hcp Cd, aluminum at a substitutional site (Al_Cd), 1 in 36 by r2SCAN meta-GGA -> D(E) averaged from about 0.4 eV below to about 0.4 eV above EF 0.220 states/eV per atom
cubic Al3 Ga1 Sb4 (space group #215) by PET-OMAD-S (machine-learned potential) -> atomic volume 29.0 Å³/atom
monoclinic Li1 S2 Sb1 (space group #15), (001)-oriented surface, 10.9 Å film by HSE03 (remark: doubtful: the k-points may have missed a band edge, or a crossing of bands) -> CBM depth below vacuum 4.15 eV
InGaAl3N5 (space group R3m) by PBEsol+D3(BJ) -> calculated largest Eg near the Fermi energy 1.279 eV, calculated occupied-unoccupied gap 1.279 eV
LiPt (space group P-6m2), (11-20) surface, 8.3 Å film by DFT (PBE) -> E_vac − EF 3.83 eV
rhombohedral Ge1 Sb2 Te4 (space group #166) by PET-MAD-S 1.6 (machine-learned potential) -> atomic volume 29.9 Å³/atom
trigonal Mo1 N2 W1 (space group #156), (11-20)-oriented surface, 8.7 Å film by PET-OMAD-S (machine-learned potential) -> surface energy γ 1.59 J/m²
monoclinic S3 Se5 Sn4 (space group #8), atomically thin sheet, 1 layer by PBE+D3(BJ) -> E_form -0.33 eV per atom
monoclinic Ni1 Ru1 Si2 (space group #4) by optB88-vdW -> calculated occupied-unoccupied gap 0.000 eV
Li3Au (space group Fm-3m), neutral Au-on-Li antisite (next to 8 Li), 32-atom cell, Au-rich by DFT (PBEsol) (remark: doubtful) -> formation energy E_f -1.17 eV
hexagonal Ag3 In1 (space group #187), (11-20)-oriented surface, 9.2 Å film by LDA (VWN) -> calculated band gap 0.00 eV
tetragonal As1 Li2 P1 Zn2 (space group #115) by DFT (PBE) -> incompressibility 59 GPa
orthorhombic Al2 Ga1 Sb3 (space group #44), (010)-oriented surface, 13.0 Å film by r2SCAN meta-GGA -> ionization potential (IP) 4.92 eV
Ge1 Sb2 Se4, neutral germanium-site vacancy (V_Ge) in a sheet, 28-atom cell by rev-vdW-DF2 -> out-of-plane distance between the outermost atoms 10.35 Å, average outward displacement of the defect's nearest neighbors -0.177 Å, maximum host-atom displacement 0.237 Å
rhombohedral Br1 Cs1 F6 (space group #148), (11-20)-oriented surface, 4.0 Å film by PET-MAD-S 1.6 (machine-learned potential) -> surface energy γ 0.13 J/m²
hexagonal In1 Ni4 Sb1 (space group #187), neutral nickel-site vacancy (V_Ni) (next to 2 In, 6 Ni and 3 Sb), 36-atom cell by DFT (PBE) -> D(E) averaged from about 0.4 eV below to about 0.4 eV above EF 0.666 states/eV per atom
ZrSi2 (space group C2/c), Mo substituting for Zr, 1 in 10 by DFT (PBE) -> cell length a 3.683 Å, b 14.70 Å, c 3.662 Å, average distance from the dopant site to its 10 nearest neighbors 2.751 Å, ΔV_atom/V_atom -1.609 %
orthorhombic Al2 Cu1 (space group #47) by EAM (force field) -> atomic volume 13.8 Å³/atom; vs lab value: Al2 Cu1 (I4/mcm): volume 14.96 Å³/atom (diffraction)
trigonal Al3 Ga2 In1 N6 (space group #156), neutral indium antisite on the gallium site (In_Ga) (site 2 of 2), 36-atom cell by HSE06@PBE -> calculated largest Eg near the Fermi energy 2.209 eV, calculated occupied-unoccupied gap 2.209 eV
orthorhombic Si1 Sr1 (space group #63), (100)-oriented surface, 4.7 Å film by rev-vdW-DF2 -> D(E) averaged from about 0.2 eV below to about 0.2 eV above EF 1.217 states/eV per atom
δ-TiH2 (space group #225) by DFT-LDA (remark: doubtful: it includes the strain energy of another functional's geometry) -> E_form -0.71 eV per atom; vs lab value: formation enthalpy -130.3 kJ/mol (reaction calorimetry with H2 gas at 323 K)
orthorhombic C4 Cr3 V1 (space group #47) by DFT (PBEsol) -> D(E) averaged from about 0.4 eV below to about 0.4 eV above EF 0.893 states/eV per atom, electron spin polarization in an energy window around EF 27.02 %, maximum spin magnetic moment on a single atom 0.858 μ_B
pyrite-type CdS2, antimony atom occupying a sulfur lattice site (Sb_S), 1 in 16 by WC (remark: doubtful) -> net spin magnetization integrated over the cell 0.394 μ_B, maximum spin magnetic moment on a single atom 0.039 μ_B
reidite (ZrSiO4) (space group I41/a), (001) surface, 13.3 Å film by HSE06 hybrid DFT -> CBM depth below vacuum 2.85 eV